Calculated properties

| Crystal | Space group | Method | Volume [Å³ per atom] | experimental value |
|---|---|---|---|---|
| hexagonal SmHg2 | P6/mmm | r2SCAN meta-GGA | 25 | - |
| MgNiPtO4 | Imma | HSE06 hybrid DFT | 11 | - |
| rhombohedral NiPdF6 | R-3 | DFT (PBE) | 12 | - |
| Tl2AgSbSe4 | C2/c | r²SCAN+rVV10 | 25 | - |
| Y2BiO3Br3 | P4/nmm | r²SCAN+rVV10 | 20 | - |
| hexagonal Cs3As | P63cm | r²SCAN+rVV10 | 45 | volume 46.77 Å³/atom (293 K, diffraction) |
| TiOF | Pmmn | DFT (PBE) | 13 | - |
| monoclinic CsMn2AsPo | C2/m | r²SCAN+rVV10 | 30 | - |
| KNa3H4 | Pm-3m | r2SCAN meta-GGA | 16 | - |
| trigonal CsBaLuI6 | P-31c | DFT (PBE) | 57 | - |
| monoclinic NaCr2O4 | P21/m | r²SCAN+rVV10 | 11 | - |
| monoclinic AgCoF5 | P2/m | r²SCAN+U | 14 | AgCoF5 (C2/c): volume 13.41 Å³/atom (293 K, diffraction) |
| tetragonal Rb2HgCl4 | I4/mmm | r2SCAN meta-GGA | 33 | - |
| Na6CuPd2O6 | Immm | r2SCAN meta-GGA | 13 | - |
| K2NbO3F | I4mm | r2SCAN meta-GGA | 15 | - |
| Li2Mn3CuAs3 | Pmmn | r2SCAN meta-GGA | 17 | - |
| Tl2BaHgSe4 | I222 | r²SCAN+rVV10 | 28 | - |
| triclinic ordered Mg0.5Cd1.5B2O5 | P1 | r2SCAN meta-GGA | 11 | - |
| half-Heusler TiPtSn | F-43m | r²SCAN+rVV10 | 20 | volume 19.48 Å³/atom (diffraction) |
| monoclinic Ba3Co3O8 | P21/m | r²SCAN+U | 14 | - |
| Mn3ScCr2O9 | P63cm | r2SCAN meta-GGA | 10 | - |
| hexagonal Ba3MnS5 | P63/m | r²SCAN+rVV10 | 25 | - |
| rhombohedral Ti2N | R-3m | r2SCAN meta-GGA | 12 | Ti2N (I41/amd): volume 12.58 Å³/atom (diffraction) |
| monoclinic Ag3SbO4 | P2/c | HSE06 hybrid DFT | 14 | - |